Calculated properties

According to GGA-PBE, CaHgPbSe₃ in P-6, hexagonal has a calculated band gap of 0.28 eV.
According to DFT-LDA, SnPb₃Se₂Te₂ in Pm, monoclinic has a cell volume per atom of 30.3 Å^3/atom.
At the SevenNet-0 (machine-learned potential) level, La₂NiZnS₆ in R-3, rhombohedral (+3% biaxial strain in the (0001) plane) shows a cell volume per atom of 20.4 Å^3/atom.
According to r2SCAN meta-GGA, Zr₆TiN₇ in R-3m, rhombohedral (+1.5% biaxial strain in the (0001) plane) has a calculated band gap of 0.00 eV.
According to r2SCAN meta-GGA, Y₂RhZn in P4/mmm, tetragonal (-1.5% biaxial strain in the (001) plane) (remark: doubtful) has a ⟨v_F⟩ of 4.224 10⁵ m/s.
At the PBE+D3(BJ) level, NbSSe in P-6m2 (+1.5% biaxial strain in the (0001) plane, other dimensions held) shows an energy relative to the unstrained structure of 5.319 meV per atom and an average in-plane stress (tensile positive) of 3.147 GPa.
According to MACE-MPA-0 (machine-learned potential), NiFe5Pt2 in Cmmm has a softest optical mode frequency at q = 0 (negative if unstable) of 79.18 cm^-1.
At the GGA-PBEsol level, calcium dichloride in Fm-3m, cubic (+3% biaxial strain in the (001) plane) shows a cell volume per atom of 25.4 Å^3/atom. Experiment gives unstrained CaCl2 (Pnnm) a volume of 28.09 Å³/atom (diffraction).
According to GGA-PBE, BiMn₂SbO₆ in R3, rhombohedral (spins ferromagnetic) has a unit-cell parameter a of 5.597 angstrom, a lattice parameter c of 14.09 angstrom, a mass density of 6.992 g/cc and a mean NN distance of 2.034 angstrom.
At the GGA-PBEsol level, B2 nickel monoaluminide in Pm-3m, cubic (+3% shear strain between [110] and [001]) shows a calculated band gap of 0.00 eV. Experimentally, unstrained NiAl (CsCl structure, Pm-3m) has a band gap of 0 eV (metallic, no gap).
According to Stillinger-Weber (force field), ordered CdS₀.₅Se₀.₅ in P3m1, trigonal (P3m1 order with 25% unlike pairs) has a cell volume per atom of 26.2 Å^3/atom.
According to r2SCAN meta-GGA, Mg2Hg2SeTe3 in Fmm2 has a hole effective mass (harmonic mean over directions) of 0.235 m₀.
At the PET-OMAD-S (machine-learned potential) level, LaSc₂S₄I in P4/mmm, tetragonal (-3% uniaxial strain along [100]) shows a cell volume per atom of 29.8 Å^3/atom.
At the GGA-PBE level, trilithium bismuthide in P6₃/mmc, hexagonal (-2.4% uniaxial strain along [0001]) (remark: doubtful) shows an ε_s of 14.3.
According to MACE-MPA-0 (machine-learned potential), Ta₅W₅N₁₂ in P321, trigonal (+4.5% shear strain between [11-20] and [1-100]) has an energy relative to the unstrained structure of 6.829 meV per atom and a shear stress of 4.475 GPa.
At the GGA-PBE level, Ni₂₀Zn₃B₆ in Fm-3m, cubic shows a unit-cell parameter a of 10.48 angstrom. Experimentally, Ni20Zn3B6 (Fm-3m) has a = 10.555 Å (diffraction).
According to r2SCAN meta-GGA, Ru₃IrO₈ in C2/m, monoclinic (-0.75% biaxial strain in the (001) plane) has a N(E) within ~0.4 eV of E_F of 0.488 states/eV per atom, an energy relative to the unstrained structure of 1.213 meV per atom and an average in-plane stress (tensile positive) of -2.365 GPa.
At the r2SCAN meta-GGA level, ScIn₂AlO₆ in P-6m2, hexagonal shows an average electron effective mass of 0.30 m₀.
According to GGA-PBE, MoCo₂ in P6₃/mmc, hexagonal has a cell volume per atom of 11.9 Å^3/atom.
According to SevenNet-0 (machine-learned potential), ordered In₀.₅Sc₀.₅N in P3m1, trigonal has an E_f of -0.83 eV per atom.
According to GGA-PBEsol, CoMoGe₂ in P2₁, monoclinic (+2% uniaxial strain along [010], other dimensions held) has a calculated band gap of 0.00 eV.
According to HSE06@PBE, ordered Al₀.₅Ga₁.₅O₃ in R3, rhombohedral (+1.6% biaxial strain in the (10-10) plane, other dimensions held) has a calculated band gap of 4.68 eV. Experiment gives Al0.5Ga1.5O3 (alloy, monoclinic beta, C2/m) a band gap of 5.15 eV (film, XPS energy loss onset).
At the PET-OMat-S+D3(BJ) (machine-learned potential) level, β-Ge3N4 in P63/m (-1.5% uniaxial strain along [1-100]) shows a cell volume per atom of 12.4 Å^3/atom.
At the GFN1-xTB (tight binding) level, TiSe2 in P42/nmc (at 8 GPa) (remark: doubtful) shows a N(E) within ~0.2 eV of E_F of 1.931 states/eV per atom.
According to GGA-PBE, strontium titanium trioxide in Cmcm, orthorhombic (on the lattice of SrHfO3) has a mean NN distance of 2.226 angstrom and an average Ti-site bond length (6 nearest neighbors) of 2.060 angstrom.
At the GGA-PBE level, hexagonal diamond elemental silicon in P6₃/mmc, hexagonal shows a calculated band gap of 0.46 eV. As measured, it has a band gap of 1.2 eV (4-layer polytype, optical transmission).
According to PET-OMat-S (machine-learned potential), TaRe2Mo2P5 in Amm2 (at 7.5 GPa) has a cell volume per atom of 14.2 Å^3/atom.
According to HSEsol, Cu2GaVSe4 in I-4 has a net magnetic moment μ of 0.25 μB/atom.
According to GGA-PBEsol, NbCr₃C₄ in Pmmm, orthorhombic (on the lattice of VCr3C4) has a N(E) within ~0.2 eV of E_F of 0.790 states/eV per atom, a spin polarization near E_F of 26.88 % and a maximum local spin moment of 0.892 Bohr magnetons.
At the DFT-LDA level, ordered WS₀.₇₅Se₁.₂₅ in Cm, monoclinic (+1.5% biaxial strain in the (100) plane) shows a hole effective mass (harmonic mean over directions) of 0.669 m₀.
According to GFN1-xTB (tight binding), TiPtS₂Se₂ in P-3m1, trigonal (remark: doubtful: it relaxed to a cell whose proportions differ from the given one's by over 8%) has a N(E) within ~0.2 eV of E_F of 0.859 states/eV per atom.
At the rSCAN level, Ba₂ZrPbO₆ in P4/mmm, tetragonal (+1.2% biaxial strain in the (001) plane) shows an average electron effective mass of 0.22 m₀.